Calculated properties

When silicon-site phosphorus (P$_\text{Si}$) in SnSiGe$_{2}$ (Pmm2) (25% P doping) is calculated with GGA-PBEsol, the a-axis lattice constant is 4.178 angstrom, the unit cell dimension b is 4.108 angstrom, the cell parameter along the c axis is 5.815 angstrom, the mean distance between the dopant and its 4 nearest neighbours is 2.542 angstrom and the change in cell volume per atom is 0.337 %.

We ran DFT-LDA on silver-site copper (Cu$_\text{Ag}$) in B1 silver(I) chloride (1/16 substitution) and found that its a-axis lattice constant is 5.342 angstrom, its mean distance between the dopant and its 6 nearest neighbours is 2.575 angstrom and its change in cell volume per atom is -0.654 %.

We ran GGA-PBEsol on the W-Pt-Ni compound WPtNi (Imm2) and found that its DOS near E$_{F}$ (about ±0.2 eV) is 0.582 states/eV per atom and its mean magnitude of the group velocity on the Fermi surface is 4.562 10⁵ m/s.

When the cadmium mercury telluride CdHgTe$_{2}$ (R3m) is calculated with GGA-PBE, the average volume per atom is 36.6 Å3/atom.

When CuPt-ordered Ga$_{2}$PAs(11$\bar{2}$0) (5.9 Å thick film) is calculated with PBE0@PBE, the CBM depth below vacuum is 4.37 eV.

We ran PET-OMat-S (machine-learned potential) on the (110) surface of AlCu (P4/mmm) (4.0 Å film) and found that its surface energy per unit area is 1.23 J m-2.

When the (110) surface of TiSnSe4 (Imma) (5.2 Å film) is calculated with GGA-PBE, the CBM depth below vacuum is 5.08 eV.

We ran vdW-DF2 on sodium thallide(110) (Pm$\bar{3}$m) (13.6 Å thick film) and found that its DOS near E$_{F}$ (about ±0.2 eV) is 0.610 states/eV per atom.

When the yttrium cadmium silicide YCd$_{2}$Si$_{2}$ (P$\bar{3}$m1) is calculated with GGA-PBEsol, the average volume per atom is 21.6 Å3/atom.

We ran GGA-PBE on GeSiN$_{2}$O(010) (Cm) (9.0 Å thick film) and found that its CBM depth below vacuum is 4.70 eV.

We ran GGA-PBEsol on the (111) surface of fluorite-type CoSi2 (Fm-3m) (18.4 Å film) and found that its average nearest-neighbor distance ⟨d$_{NN}$⟩ is 2.298 angstrom, its slab thickness between the outermost nuclei is 16.79 angstrom and its minimum nearest-neighbour distance is 2.278 angstrom.

We ran PET-OMAD-S (machine-learned potential) on CSi$_{3}$(11$\bar{2}$0) (P3m1) (10.1 Å thick film) and found that its surface energy per unit area is 0.70 J m-2.

We ran LDA (VWN) on a sheet of 3R-WS2 (R3m) (2 layers) and found that its calculated E$_{g}$ is 1.31 eV. Measurements on WS2 (R3m) find a band gap of 2.38 eV (nanostructure, 1 layer, 295 K, scanning tunnelling spectroscopy).

When Cd$_{6}$Te$_{5}$Se(10$\bar{1}$0) (P31m) (13.9 Å thick film) is calculated with SCAN, the calculated E$_{g}$ is 1.48 eV.

We ran GGA-PBE on a (110) slab of chromium iron boride CrFeB$_{8}$ (P2/m) (9.9 Å thick film) (remark: doubtful) and found that its surface energy per unit area is 1.85 J m-2.

We ran GGA-PBE on ruthenium metal and found that its DOS near E$_{F}$ (about ±0.4 eV) is 0.778 states/eV per atom.

We ran GGA-PBEsol on a thin film exposing the (100) face of VReSi4 (vanadium rhenium silicide) (film thickness ca. 8 Å, Miller indices {001} referred to the underlying tetragonal lattice) and found that its DOS near E$_{F}$ (about ±0.2 eV) is 0.675 states/eV per atom.

We ran HSE03 on neutral antisite phosphorus on the indium sublattice (P$_\text{In}$) (site 1 of 4) in In$_{4}$GaP$_{3}$As$_{2}$ (Cm) (30-atom supercell) and found that its calculated HOMO-LUMO gap is 0.052 eV, its total spin magnetic moment of the cell is 0.039 Bohr magnetons and its max. atomic spin moment m$_{s}$ is 0.003 Bohr magnetons.

We ran GGA-PBE on a neutral S vacancy (next to 2 Sn and 1 Ti) in HfTiSn2S8 (C2/m) (24-atom cell) (remark: doubtful) and found that its total spin magnetic moment of the cell is 0.346 Bohr magnetons and its max. atomic spin moment m$_{s}$ is 0.101 Bohr magnetons.

When the Ru-Pt compound Ru$_{3}$Pt (Imm2) is calculated with DFT-LDA, the DOS near E$_{F}$ (about ±0.4 eV) is 1.052 states/eV per atom.

We ran GGA-PBEsol on a (110) film of magnesia (t ≈ 12 Å, outermost Mg atoms replaced with Zn) and found that its ionization potential is 5.77 eV.

When GeSiO$_{4}$ (P2$_{1}$) is calculated with GGA-PBE, the average volume per atom is 15.4 Å3/atom.

When a sheet of MgSn3O4 (Pmm2) (2 layers) is calculated with DFT-LDA (remark: doubtful), the ionization potential is 4.80 eV.

When InGaAl2Sb4 (indium gallium aluminum antimonide) (I-42m, #121) is calculated with PBE0, the calculated width of the largest electronic gap close to E$_{F}$ is 2.050 eV and the calculated HOMO-LUMO gap is 2.050 eV.

When HfZr$_{3}$Si$_{2}$N$_{8}$ (Pm) is calculated with PET-OMat-S+D3(BJ) (machine-learned potential), the ω$_{max}$(Γ) of the simulation cell is 958.1 cm-1.

We ran DFT-LDA on a sheet of Re$_{3}$Se$_{4}$Cl (P$\bar{1}$) (number of layers: 1) and found that its calculated min. direct gap is 1.283 eV.

We ran GGA-PBEsol on the cesium cobalt fluoride Cs$_{3}$CoF$_{6}$ (Fm$\bar{3}$m) (remark: not the ground state) and found that its magnetization M is 0.40 μB/atom.

When a sheet of WMoTe$_{2}$Se$_{2}$ is calculated with GGA-PBEsol, the CBM depth below vacuum is 3.64 eV.

We ran GGA-PBEsol on a sheet of ScGeBiTe4 (remark: doubtful) and found that its CBM depth below vacuum is 4.82 eV.

We ran Stillinger-Weber (force field) on Cd$_{2}$STe (P3m1) and found that its average volume per atom is 29.1 Å3/atom.

We ran PET-OMat-S (machine-learned potential) on the zirconium tantalum carbide ZrTa$_{2}$C$_{3}$ (Immm) and found that its ΔE$_{f}$ is -0.77 eV/atom.

When the neutral oxygen vacancy (V$_\text{O}$) (site 2 of 2) in magnesium zinc oxide MgZnO$_{2}$ (Pmc2$_{1}$) (relative to the pure elements, supercell of 32 atoms) is calculated with GGA-PBEsol, the formation energy E$_{f}$ is 4.73 eV.